Computed values

Ba3Fe2Ge4O14 in C2 / HSE06 hybrid DFT / computed energy gap: 3.71 eV
Cs3Rb5H8 in R-3m / HSE06 hybrid DFT / computed energy gap: 3.19 eV
LiCeCuCl6 in P-1 / HSE06 hybrid DFT / computed energy gap: 1.41 eV
Cu2BS3 in Cmc2_1 / r2SCAN meta-GGA / computed energy gap: 0.00 eV
PdSe2O5 in C2/c / GW (G₀W₀@r²SCAN) / computed energy gap: 2.97 eV
CeU2Se6 in C2/m / r²SCAN+rVV10 / computed energy gap: 0.00 eV
Cm2MoN4 in Fddd / HSE06 hybrid DFT / computed energy gap: 1.80 eV
Ni5Pt7 in C2 / HSE06 hybrid DFT / computed energy gap: 0.00 eV
strontium germanate in C2/c / HSE06 hybrid DFT / computed energy gap: 4.86 eV [measured: SrGeO3 (cubic perovskite, Pm-3m): band gap = 2.7 eV]
Hf2ON2 in P1 / HSE06 hybrid DFT / computed energy gap: 3.04 eV
NiSnF4 in C2/c / HSE06 hybrid DFT / computed energy gap: 4.90 eV
Bi16O25 in I-42m / HSE06 hybrid DFT / computed energy gap: 0.55 eV